First-principles data

Task: estimate the r2SCAN+rVV10 result for InPO₄·H₂O (001) (P-1).
Answer: ionisation energy 7.64 eV

Task: estimate the GGA-PBEsol result for Cr₇Re₆ (R-3m).
Answer: average volume per atom 12.7 Å^3/atom

Q: What does r²SCAN give for LuMnSi (Pnma)?
A: The bulk modulus B0 is 92 GPa.

Q: What does r²SCAN give for rhombohedral lithium metaniobate (R3c)?
A: The shear modulus μ is 67 GPa and the E-modulus is 169 GPa.
Experiment gives it a shear modulus of 66.2 GPa (trigonal, single crystal, 293 K, Hill average of single-crystal constants, adiabatic, resonance) and a Young's modulus of 170 GPa.

Q: What does the RPA on formation and cohesion (on r2SCAN's orbitals) give for O₈Sn₃Sr₂ (P6₃mc) (remark: from white Sn)?
A: The RPA formation energy is -2.288 eV atom⁻¹.

Task: estimate the r²SCAN result for BiFNb₂O₆ (Imma).
Answer: theoretical bandgap 2.58 eV

Task: estimate the r²SCAN result for Be₃O₄Sr (P-62c).
Answer: shear modulus μ 85 GPa and E-modulus 214 GPa

Q: What does r²SCAN give for SbSnTi₄ (P-6m2)?
A: The net magnetic moment μ is 0.18 μB per atom.

Task: estimate the HSE result for Bi₂O₁₆SrW₄ (C2/c).
Answer: theoretical bandgap 4.42 eV

Q: What does HSE give for CdMnTe₃Zn (Imm2)?
A: The average volume per atom is 32.2 Å^3/atom.

Q: What does r2SCAN+rVV10 give for MnSnTe₄Tl₂ (I-42m)?
A: The theoretical bandgap is 0.70 eV.

Task: estimate the r²SCAN result for NbTi₂Zn (210) (F-43m).
Answer: work function 3.71 eV

Task: estimate the r2SCAN+rVV10 result for AsLiMg (P4/nmm).
Answer: theoretical minimum vertical gap between the valence and conduction bands 1.87 eV

Q: What does r2SCAN+U give for F₇LiO₅V₄ (P1)?
A: The shear modulus μ is 55 GPa and the E-modulus is 127 GPa.

Q: What does HSE give for Ca10Si3O12(SO4)3F2 (P-6)?
A: The theoretical minimum vertical gap between the valence and conduction bands is 6.36 eV.

Task: estimate the r²SCAN result for Fe₅Ni₇ (113) (P4/mmm).
Answer: work function 4.95 eV

Q: What does r²SCAN give for CTiZr (001) (Pmmn)?
A: The surface formation energy is 1.85 J m⁻².

Q: What does r²SCAN give for the (101) surface of Th4NiGe8 (Pmm2) (no spin)?
A: The surface formation energy is 1.05 J m⁻².

Task: estimate the r2SCAN+rVV10 result for S₄SbY (P-1).
Answer: formation energy from the elements -1.02 eV atom⁻¹

Q: What does r²SCAN give for Ni₃Sc (111) (Pm-3m)?
A: The surface formation energy is 2.02 J m⁻².

Task: estimate the r2SCAN+DMFT at 600 K with a fixed double counting result for GaGeMn (P4/nmm) (double counting: fixed, kelvin: 600).
Answer: relative DMFT spectral weight of the magnetic ions at the poorer gap edge (taken as 0 for no gap or a gap set by a wide band) 0.00 %

Task: estimate the r²SCAN result for calcium ferrate(IV) (Pnma).
Answer: bulk modulus B0 162 GPa

Task: estimate the r²SCAN result for MgO₄Ru (P2/c).
Answer: shear modulus μ 67 GPa and E-modulus 174 GPa

Task: estimate the r²SCAN result for Ca₂CoGa₄Ge₂ (I4/mmm).
Answer: bulk modulus B0 71 GPa

Q: What does r²SCAN give for the (100) surface of LiGaSi (F-43m) (remark: may be polar)?
A: The surface formation energy is 0.94 J m⁻².

Q: What does r2SCAN+rVV10 give for La₅SbTe₅ (C2/m)?
A: The bulk modulus B0 is 47 GPa.

Q: What does r²SCAN give for hexagonal Laves phase Fe₂Ti?
A: The net magnetic moment μ is 1.14 μB per atom.

Q: What does AFQMC on cohesion (with the RPA's size correction) give for Ag₂CaSe₂ (P-3m1)?
A: The atomisation energy per atom calculated with AFQMC is 3.49 eV atom⁻¹ and the correlation share of E_coh is 40 %.

Task: estimate the r²SCAN result for InSSc₂ (R-3m).
Answer: relative surplus of electronic states immediately below the Fermi energy over those immediately above 13 % and lesser of the two DOS values on either side of the Fermi level 0.41 per eV per atom

Task: estimate the r²SCAN result for hilgardite-1A (Ca2B5O9Cl·H2O) (P1).
Answer: average volume per atom 10.3 Å^3/atom
In the lab, it shows a volume of 10.24 Å³/atom (297 K, diffraction).

Task: estimate the r2SCAN+U result for Cr₄Li₃O₈ (R-3m).
Answer: theoretical minimum vertical gap between the valence and conduction bands 0.53 eV

Task: estimate the HSE result for Bi₂S₂Se (Pnma).
Answer: theoretical bandgap 1.70 eV